Computed values

DFT (r2SCAN) predicts that SnAuLa [F-43m] has an average electronic permittivity ε_el of 25.68. DFT (r2SCAN) predicts that GaZn3YBaO7 [P6_3mc] has an average electronic permittivity ε_el of 3.77. DFT (r2SCAN) predicts that Bi2O2S [I4/mmm] has an average electronic permittivity ε_el of 9.75. r²SCAN+rVV10 and r²SCAN gives In2AsP [P-4m2] an average electronic permittivity ε_el of 11.03. r²SCAN+rVV10 and r²SCAN gives half-Heusler BiPdNd an average electronic permittivity ε_el of 19.95. r²SCAN+rVV10 and r²SCAN gives Mo2WTe4Se2 [P3m1] an average electronic permittivity ε_el of 13.68. r²SCAN+rVV10 and r²SCAN gives GaAgSe2 [P-4m2] an average electronic permittivity ε_el of 8.34. In the lab, GaAgSe2 (chalcopyrite, I-42d) shows an electronic permittivity of 6.8. DFT (r2SCAN) predicts that Li3N2H16B3 [P2_1] has an average electronic permittivity ε_el of 2.42. DFT (r2SCAN) predicts that wolframite-type NbInO4 has an average electronic permittivity ε_el of 4.80, an orientationally averaged static dielectric constant ε(0) of 19.5, a mean polar phonon frequency of 76 meV and an average phonon energy ⟨ħω⟩ of 45 meV. DFT (r2SCAN) predicts that NiCs3F7 [P4/mbm] (remark: The zero-point shift is larger than 1.5 eV, far beyond any that we have tested, so it's doubtful; By 300 K the gap moves by over half of itself, which is too much for a theory of second order) has an average electronic permittivity ε_el of 2.50, an orientationally averaged static dielectric constant ε(0) of 7.4, a mean polar phonon frequency of 22 meV and an average phonon energy ⟨ħω⟩ of 29 meV. r²SCAN+rVV10 and r²SCAN gives Sb2Te3 [C2/m] an average electronic permittivity ε_el of 26.48. Measurements on Sb2Te3 (R-3m) find an electronic permittivity of 32.5 (along c). r²SCAN+rVV10 and r²SCAN gives CdI2-type SnSe2 an average electronic permittivity ε_el of 9.21. When SnSe2 (P-3m1) is measured, the electronic permittivity is 9.4 (along c, infrared reflectivity). r²SCAN+rVV10 and r²SCAN predicts that GaInCu2Te4 [I-42m] has an average electronic permittivity ε_el of 12.10. DFT (r2SCAN) gives β-MoMgO4 an average electronic permittivity ε_el of 3.20, an orientationally averaged static dielectric constant ε(0) of 7.0, a mean polar phonon frequency of 71 meV and an average phonon energy ⟨ħω⟩ of 50 meV. Experiment gives MoMgO4 (C2/m) a static permittivity of 7.07 (ceramic, microwave frequency). r²SCAN+rVV10 and r²SCAN predicts that Ga4CdSb4Se [R3m] has an average electronic permittivity ε_el of 13.18. r²SCAN+rVV10 and r²SCAN gives Cd2TeS [P3m1] an average electronic permittivity ε_el of 6.68. r²SCAN+rVV10 and r²SCAN gives InAgSeS [Cc] an average electronic permittivity ε_el of 7.41. r²SCAN+rVV10 and r²SCAN gives MoV2O8 [Cm] an average electronic permittivity ε_el of 5.73. r²SCAN+rVV10 and r²SCAN predicts that HgAg2GeTe2S2 [C2] has an average electronic permittivity ε_el of 10.48. r²SCAN+rVV10 and r²SCAN predicts that Ba3P2S8 [P-3m1] has an average electronic permittivity ε_el of 4.83. DFT (r2SCAN) predicts that MoO3 [Pna2_1] has an average electronic permittivity ε_el of 5.30, an orientationally averaged static dielectric constant ε(0) of 41.7, a mean polar phonon frequency of 76 meV and an average phonon energy ⟨ħω⟩ of 51 meV. When MoO3 (Pnma) is measured, the electronic permittivity is 5.7. When MoO3 (phase not stated) is measured, the static permittivity is 12 (77 K, at 10 kHz). DFT (r2SCAN) gives Mg3PN [R-3c] an average electronic permittivity ε_el of 7.65. r²SCAN+rVV10 and r²SCAN gives Ga2InSb3 [Cc] an average electronic permittivity ε_el of 15.69. r²SCAN+rVV10 and r²SCAN gives CuAu-I ordered GaInAs2 [P-4m2] an average electronic permittivity ε_el of 12.61. DFT (r2SCAN) gives CsPb(CO3)F [P-6m2] an average electronic permittivity ε_el of 3.16. r²SCAN+rVV10 and r²SCAN predicts that ZrGeTe4 [Cmc2_1] has an average electronic permittivity ε_el of 13.50. r²SCAN+rVV10 and r²SCAN gives BeCu2SiTe4 [I-42m] an average electronic permittivity ε_el of 10.71. DFT (r2SCAN) gives AgSrP [P6_3/mmc] an average electronic permittivity ε_el of 11.04. DFT (r2SCAN) gives TiSbP3O12 [R3c] an average electronic permittivity ε_el of 3.09. DFT (r2SCAN) gives chalcopyrite SnZnN2 an average electronic permittivity ε_el of 8.26. DFT (r2SCAN) predicts that double perovskite AlLiNa2H6 has an average electronic permittivity ε_el of 3.32. DFT (r2SCAN) predicts that SnTiO4 [I4_1md] has an average electronic permittivity ε_el of 5.40, an orientationally averaged static dielectric constant ε(0) of 58.5, a mean polar phonon frequency of 78 meV and an average phonon energy ⟨ħω⟩ of 48 meV.